Calculated properties

In the lab, O6 Ta2 V1 (P42/mnm) shows a volume of 11.05 Å³/atom (diffraction).
Task: estimate the r²SCAN result for O6 Ta2 V1 in P-31m.
Answer: volume 11.7 Å³ per atom

Task: estimate the r²SCAN result for neutral V_Pd (site 4 of 4) in Hf2 Mg1 Pd9 in P4/mmm (24-atom supercell, referenced to the pure elements).
Answer: ΔE_f 1.81 eV

Task: estimate the HSE result for a neutral Sn-on-Ge antisite (site 6 of 6) in SnGe3 in R3m (32-atom cell).
Answer: density of electronic states g(E) within roughly 0.4 eV on either side of the Fermi level 0.043 states/eV per atom

Task: estimate the r²SCAN result for a neutral Ag-on-Pd antisite in Pd2AgZn in P4/mmm (32-atom cell).
Answer: mean radial displacement of the defect's first coordination shell (positive outward) 0.015 Å and maximum host-atom displacement 0.039 Å

Task: estimate the GGA-PBEsol result for neutral V_Ga (site 3 of 6) in As4 Ga6 N1 Sb1 in Cm (cell size N_atoms = 36).
Answer: density of electronic states g(E) within roughly 0.4 eV on either side of the Fermi level 0.143 states/eV per atom

Q: What does r²SCAN give for a (110) thin film of Ba1 Ga1 Pd1 (ca. 10 Å thick, in the ordered crystal's own setting, outermost Ba sites occupied by La)?
A: The work function φ is 2.63 eV.

Task: estimate the GGA-PBEsol result for Al1 Co2 U2 in P4/mbm.
Answer: density of electronic states g(E) within roughly 0.4 eV on either side of the Fermi level 2.030 states/eV per atom

Q: What does TM give for neutral W_Ga in Ga4 W1 in Im-3m (cell size N_atoms = 25)?
A: The total spin magnetic moment of the cell is 2.973 μ_B and the highest spin magnetic moment among all atomic sites is 1.617 μ_B.

Task: estimate the SevenNet-0 (machine-learned potential) result for a neutral Ga vacancy in Sc3GaO6 in Cmc21 (40-atom cell, from the pure elements).
Answer: ΔE_f 7.92 eV

Q: What does GGA-PBEsol give for the (110) face of Co3 Ti2 Y1 in P4/mmm (t_film = 4.2 Å)?
A: The surface energy per unit area is 1.61 J/m2.

Q: What does PBEsol+DMFT give for the (001) surface of CoTeO3 in Pnma (5.3 Å film) (remark: not the ground state)?
A: The largest paramagnetic-state d-shell local moment at long times is 2.877 μ_B and the max. instantaneous d moment is 2.905 μ_B.

Task: estimate the HSE result for a (010) film of FrNa2Bi (about 8 Å thick (on the ordered crystal's own axes), with K for the outermost Na).
Answer: VBM depth below vacuum 1.99 eV